Within GGA-PBEsol, chalcopyrite copper gallium diselenide is found to have a volume of 21.5 A^3/atom. In the lab, it shows a volume of 21.76 Å³/atom (293 K, diffraction).
LuPd3 in Pm-3m was studied in GGA-PBEsol, where its volume equals 16.2 A^3/atom. In the lab, it shows a volume of 16.43 Å³/atom (diffraction).